{"formula": "Ti₅Si₃C", "sg": "P6₃/mcm", "case": "substitutional zirconium impurity at the titanium site (Zr_Ti) (8-fold site), 1 out of 20", "xc": "DFT-PBEsol", "unit-cell parameter a [Å]": 7.436, "c [Å]": 5.153, "average bond length at the dopant site (8 nearest neighbors) [Å]": 2.659, "relative change in volume per atom [%]": 1.494}
{"formula": "copper chromium disulfide (CuCrS₂)", "sg": "R3m", "case": "+3% biaxial strain in the (0001) plane", "xc": "DFT-r2SCAN", "largest local spin magnetic moment μ_spin [μB]": 2.817, "experimental value": "unstrained CuCrS2 (R3m): ordered moment = 2.37 μB (for Cr, by neutron diffraction)"}
{"formula": "wurtzite gallium phosphide", "case": "neutral antisite phosphorus on the gallium sublattice (P_Ga), biaxially strained by -1.5% in the (0001) plane, supercell of 36 atoms, phosphorus-rich", "xc": "DFT-PBE", "E_form [eV]": 1.77}
{"formula": "In₂AlAs₃ (112̄0) surface", "sg": "P3m1", "case": "8.5 Å thick", "xc": "DFT (LDA)", "valence band maximum below the vacuum level [eV]": 5.29}
{"formula": "iron ditelluride (FeTe₂)", "case": "thin film exposing the (010) face, approximately 9 Å thick, with Se on the outermost Te sites", "xc": "r²SCAN+rVV10", "theoretical electronic band gap [eV]": 0.00}
{"formula": "alpha-PbO", "sg": "P4/nmm", "case": "sheet, 1 layer", "xc": "DFT (LDA)", "electron affinity (EA) [eV]": 2.36}
{"formula": "MgCd₂O₃ (101̄0) surface", "sg": "P3̄m1", "case": "8.4 Å thick", "xc": "PET-OMat-S (machine-learned potential)", "γ_surf [J m⁻²]": 1.64}
{"formula": "Hf4Zr4C3N5", "sg": "P1", "case": "neutral Zr vacancy (site 2 of 4), 32-atom cell, from the pure elements", "xc": "MACE-MPA-0 (machine-learned potential)", "E_form [eV]": 4.31}
{"formula": "Y₃Sc₄InN₈", "sg": "Pmmm", "case": "neutral vacant yttrium site (Va_Y) (site 2 of 3), 32-atom cell, μi = μi(pure element)", "xc": "DFT-PBE", "remark": "doubtful: it includes the strain energy of another functional's geometry", "E_form [eV]": 8.76}
{"formula": "SnSiO₄ (010) surface", "sg": "Cmmm", "case": "9.8 Å thick", "xc": "DFT-PBE", "electron affinity (EA) [eV]": 5.73}
{"formula": "L21 CrCo₂Si", "xc": "DFT-r2SCAN", "mean density of states in a window of roughly ±0.4 eV centred on EF [states/eV per atom]": 0.462, "DOS spin polarization near EF [%]": 96.92, "largest local spin magnetic moment μ_spin [μB]": 2.189}
{"formula": "TiCrAlC (101̄0) surface", "sg": "P3̄m1", "case": "10.3 Å thick", "xc": "MACE-MPA-0 (machine-learned potential)", "γ_surf [J m⁻²]": 2.68}
{"formula": "V₂B₃ (001) surface", "sg": "Cmcm", "case": "10.4 Å thick", "xc": "DFT-PBE", "mean density of states in a window of roughly ±0.2 eV centred on EF [states/eV per atom]": 0.470}
{"formula": "Au2P3", "sg": "C2/m", "xc": "PBE+D3", "remark": "doubtful: it includes the strain energy of another functional's geometry", "formation energy [eV/atom]": -0.15, "experimental value": "formation enthalpy = -97.5 kJ/mol (one of two discordant reported values)"}
{"formula": "Na2LiGaAs2", "sg": "Cmce", "xc": "PBE0@PBE", "theoretical electronic band gap [eV]": 1.94}
{"formula": "ε-indium(III) sulfide (0001) surface", "case": "8.9 Å thick", "xc": "DFT-PBE", "γ_surf [J m⁻²]": 0.04}
{"formula": "tantalum carbide (TaC)", "case": "thin film exposing the (001) face, approximately 11 Å thick, with V on the outermost Ta sites", "xc": "optB88-vdW", "WF [eV]": 4.64}
{"formula": "CdInGaSe₄", "sg": "I4̄", "xc": "SevenNet-l3i5 (machine-learned potential)", "single-crystal elastic constant C44 [GPa]": 21.20, "maximum zone-centre phonon frequency ω_max of the modelled cell [cm^-1]": 234.2, "alloy formation enthalpy from the I4̄ parent compounds CdGa₂Se₄ and CdIn₂Se₄ [meV atom⁻¹]": -0.565, "polycrystalline Poisson's ratio ν (Hill average)": 0.278, "longitudinal sound speed in the polycrystalline material [km s⁻¹]": 3.148, "polycrystalline shear wave velocity [km s⁻¹]": 1.746}
{"formula": "TaMoSe₄", "sg": "P6̄m2", "case": "neutral vacant molybdenum site (Va_Mo), simulation box of 24 atoms", "xc": "rev-vdW-DF2", "mean density of states in a window of roughly ±0.4 eV centred on EF [states/eV per atom]": 0.701}
{"formula": "MgYAg", "sg": "P31m", "case": "substitutional gallium impurity at the silver site (Ga_Ag) (9-fold site), 1 out of 9", "xc": "DFT-r2SCAN", "unit-cell parameter a [Å]": 7.600, "c [Å]": 4.206, "average bond length at the dopant site (9 nearest neighbors) [Å]": 3.030, "relative change in volume per atom [%]": -0.399}
{"formula": "NaBiTe₂", "sg": "R3̄m", "case": "substitutional tin impurity at the bismuth site (Sn_Bi), 1 out of 7", "xc": "PBE+D3(BJ)", "remark": "doubtful: the moment doesn't fit the electron count, so bands are partly filled on this k-mesh", "net spin magnetization integrated over the cell [μB]": 0.750, "largest local spin magnetic moment μ_spin [μB]": 0.102}
{"formula": "HfPtSi₂", "sg": "Pmc2₁", "xc": "DFT-PBE", "volume [A^3/atom]": 16.7}
{"formula": "PdSeS (100) surface", "sg": "Pca2₁", "case": "8.8 Å thick", "xc": "DFT-PBE", "theoretical electronic band gap [eV]": 0.67, "experimental value": "bulk PdSeS (alloy, Pbca): band gap = 0.65 eV"}
{"formula": "diniobium carbide (Nb₂C)", "case": "thin film exposing the (101̄0) face, approximately 8 Å thick, with V on the outermost Nb sites", "xc": "DFT-PBE", "mean density of states in a window of roughly ±0.2 eV centred on EF [states/eV per atom]": 0.704, "DOS spin polarization near EF [%]": 22.98, "largest local spin magnetic moment μ_spin [μB]": 1.864}
{"formula": "InGa₅P₃As₃", "sg": "Pm", "xc": "DFT-PBEsol", "unit-cell parameter a [Å]": 5.612, "unit-cell edge length b [Å]": 3.966, "c [Å]": 11.94}
{"formula": "δ-tungsten mononitride", "sg": "P6̄m2", "xc": "DFT-PBE", "formation energy [eV/atom]": -0.08, "experimental value": "formation enthalpy = -24.5 kJ/mol, or -0.127 eV/atom (δ, WC-type, 298 K)"}
{"formula": "Bi₃SbTe₆", "sg": "Cm", "case": "ultrathin sheet, 2-layer stack", "xc": "DFT (LDA)", "valence band maximum below the vacuum level [eV]": 4.97}
{"formula": "tetratin triphosphide (Sn₄P₃)", "sg": "R3̄m", "case": "substitutional arsenic impurity at the phosphorus site (As_P) (site 1 of 2), 1 out of 12", "xc": "DFT-PBEsol", "remark": "doubtful", "mean density of states in a window of roughly ±0.4 eV centred on EF [states/eV per atom]": 0.325}
{"formula": "HfZr₅N₄", "sg": "Pm", "xc": "rSCAN", "theoretical electronic band gap [eV]": 0.00}
{"formula": "LaYTa₂O₈", "sg": "P2", "case": "neutral native tantalum interstitial (Taᵢ), simulation box of 24 atoms", "xc": "revTPSS", "net spin magnetization integrated over the cell [μB]": 1, "largest local spin magnetic moment μ_spin [μB]": 0.363}
{"formula": "BiTiO₃", "sg": "R3̄c", "xc": "DFT-PBE", "volume [A^3/atom]": 12.5}
{"formula": "diamond-cubic Ge", "sg": "Fd-3m", "case": "(111) surface, 10.0 Å film, hydrogen-capped", "xc": "DFT-PBE", "electron affinity (EA) [eV]": 4.19}